{"formula": "GeSe2", "sg": "P-3m1", "xc": "LDA", "atomic volume [Å3/atom]": 21.6}
{"formula": "body-centered cubic rubidium", "measured": "volume = 88.14 Å³/atom (77 K, diffraction)", "xc": "PBE", "atomic volume [Å3/atom]": 91.0}
{"formula": "LuYO3", "sg": "P3m1, #156", "case": "uniaxially strained by +1% along [11-20]", "xc": "AM05", "atomic volume [Å3/atom]": 12.8}
{"formula": "PdPtBiI", "sg": "P3m1, #156", "xc": "SevenNet-0 (machine-learned potential)", "atomic volume [Å3/atom]": 23.8}